Calculated properties

We ran SevenNet-0 (machine-learned potential) on a Sn atom occupying a Mg lattice site (site 3 of 3) in tetragonal Mg$_3$NbIr$_4$ in P4/mmm (1/12 substitution) and found that its substitutional energy is 0.4 eV.

We ran MACE-MPA-0 (machine-learned potential) on the neutral O vacancy in trigonal LaPtAlO$_6$ in P312 (27-atom supercell, elemental reference states) and found that its formation energy is 1.1 eV.

We ran PBEsol on a (001) film of Ni$_2$PtF$_8$ (~8 Å thick, indexed on the ordered crystal's axes, outermost F replaced by H) and found that its maximum atom-resolved spin moment is 1.711 μB.

When a (100) slab of tetragonal Sr$_2$TiO$_3$F$_2$ in P4/nmm (3.8 Å thick) is calculated with r2SCAN+D3(BJ), the E$_{vac}$ − E$_{CBM}$ is 2.0 eV.

We ran r2SCAN on ordered KAlSe$_{0.5}$S$_{0.5}$Te in C2 and found that its volume is 32 Å³/atom.

When a sheet of rhombohedral SnGeO$_3$ in R-3 (1-layer) is calculated with HSE06, the VBM depth below vacuum is 6.2 eV.

We ran r2SCAN on triclinic Pt$_8$SeS$_7$ in P1 (remark: doubtful) and found that its hole effective mass m$_h$* harmonically averaged over directions is 0.703 m0.

We ran HSE06 on rhombohedral Y$_2$Ni$_2$Se in R-3m (remark: doubtful: it includes the strain energy of another functional's geometry) and found that its formation energy is -1.1 eV per atom.

When Fe3Sn in P63/mmc is calculated with PBEsol, the net magnetization is 1.6 μ_B/atom. As measured, it has a net moment of 1.7 μB/atom (at 2 K, by SQUID magnetometry, on a single crystal).

When a sheet of monoclinic PVS$_4$ in C2/m (1-layer) is calculated with rVV10, the D(E) averaged from about 0.2 eV below to about 0.2 eV above E$_F$ is 0.437 states/eV per atom, the spin polarization near the Fermi level is 11.56 % and the maximum atom-resolved spin moment is 0.291 μB.

When a (010) slab of orthorhombic In$_3$Ga$_2$PSb$_4$ in Imm2 (8.8 Å thick) is calculated with PBEsol (remark: doubtful: the gap is so narrow that the bands may be crossed or inverted), the calculated minimum direct energy gap is 0.063 eV.

When a (010) slab of monoclinic Ni$_3$Si$_4$ in C2/m (7.2 Å thick) is calculated with PBEsol, the surface energy per unit area is 1.9 J m-2.

When a (010) slab of monoclinic Nb$_2$VSe$_4$ in C2/m (6.9 Å thick) is calculated with HSE06 (remark: not the ground state; doubtful), the calculated band-gap energy is 0.4 eV.

We ran PBEsol on a (010) slab of monoclinic LiCaGaN$_2$ in P2$_1$/c (3.4 Å thick) and found that its E$_{vac}$ − E$_{CBM}$ is 2.7 eV.

When hexagonal NaO in P-6m2 is calculated with WC, the calculated band-gap energy is 1.4 eV.

When the neutral Li vacancy in monoclinic LiCrP$_2$O$_7$ in P2$_1$ (44-site supercell) is calculated with PBEsol, the total spin moment per cell is 11 μB and the maximum atom-resolved spin moment is 2.380 μB.

We ran SevenNet-0 (machine-learned potential) on a neutral N vacancy (next to 1 Cr, 3 Ti and 2 V) in Ti4VCrN6 in C2/m (24-atom cell, from the pure elements) and found that its formation energy is 1.5 eV.

We ran r2SCAN+rVV10 on a (001) slab of orthorhombic Pb$_2$CdTe$_3$ in Immm (6.6 Å thick) and found that its workfunction is 4.3 eV.

We ran PBEsol on Mn3Si in P4/mmm and found that its D(E) averaged from about 0.4 eV below to about 0.4 eV above E$_F$ is 1.156 states/eV per atom and its spin polarization near the Fermi level is 51.03 %.

When a (100) slab of tetragonal Fr$_2$NbSeBr$_5$ in I4mm (11.3 Å thick) is calculated with r2SCAN, the E$_{vac}$ − E$_{CBM}$ is 4.7 eV.

We ran HSE06 on a Se atom occupying an O lattice site in normal spinel MgAl$_2$O$_4$ (12.5% Se doping) and found that its lattice constant a is 8.383 Å, its doped-site bond distance d$_{avg}$, averaged over the 4 nearest neighbours is 2.343 Å and its relative change in mean atomic volume is 11.83 %.

When a Sc atom occupying a Pt lattice site (10-fold site) in orthorhombic Pt$_3$Ge$_2$ in Cmcm (1/18 substitution) is calculated with HISS, the D(E) averaged from about 0.4 eV below to about 0.4 eV above E$_F$ is 0.273 states/eV per atom.

We ran HSE06 on a neutral Pd self-interstitial in tetragonal CaSc$_2$Pd$_2$ in P4/mbm (30-site supercell) and found that its D(E) averaged from about 0.4 eV below to about 0.4 eV above E$_F$ is 0.576 states/eV per atom.

We ran HSE06 on a neutral S vacancy (next to 2 Ta and 1 W) in a sheet of TaWS2Se2 (36-atom cell, from the pure elements) (remark: doubtful: it includes the strain energy of another functional's geometry) and found that its formation energy is 2.8 eV.

When monoclinic PbAtI in Cm is calculated with rVV10, the electron band mass is 0.24 m0.

We ran r2SCAN on a (010) slab of orthorhombic SrPd$_2$Al in Pmmn (13.7 Å thick) and found that its workfunction is 3.6 eV.

We ran MS1 on a (010) slab of monoclinic K$_5$H$_3$F$_2$ in C2/m (3.8 Å thick) and found that its VBM depth below vacuum is 3.6 eV.

We ran r2SCAN+rVV10 on a sheet of trigonal Mn$_2$Ga$_2$Se$_5$ in P-3m1 (1-layer) (remark: not the ground state) and found that its formation energy is -0.8 eV per atom.

When Sc3Hf2ZrRu3Ir3 in Imm2 is calculated with PET-OMat-S (machine-learned potential), the isotropic shear modulus μ (Hill approximation) is 85.38 GPa, the E$_{Hill}$ is 220.6 GPa, the highest Gamma-point phonon wavenumber of the calculated cell is 282.3 cm-1, the enthalpy of mixing ΔH$_{mix}$ from the F-43m end members ScZrRuIr and ScHfRuIr is 0.598 meV atom⁻¹, the ν$_H$ is 0.292 and the isotropic aggregate V$_P$ is 4.944 km s⁻¹.

We ran LAK on a neutral O interstitial in SiO2 in Cmc21 (24-atom cell) and found that its calculated max. energy gap near E$_F$ is 5.024 eV and its calculated HOMO-LUMO energy gap ΔE$_{HL}$ is 5.024 eV. In the lab, undoped SiO2 (hexagonal, P3121) shows a band gap of 8.9 eV (direct).

We ran r2SCAN on Ba2GeO2Te2 in P21/m (remark: doubtful) and found that its hole effective mass m$_h$* harmonically averaged over directions is 0.821 m0.

We ran PBEsol on P substituting for Ga (6-fold site) in β-Ga2O3 in C2/m (1 in 16) and found that its calculated max. energy gap near E$_F$ is 1.282 eV and its calculated HOMO-LUMO energy gap ΔE$_{HL}$ is 0.941 eV. Experimentally, undoped Ga2O3 (monoclinic, C2/m) has a band gap of 4.9 eV.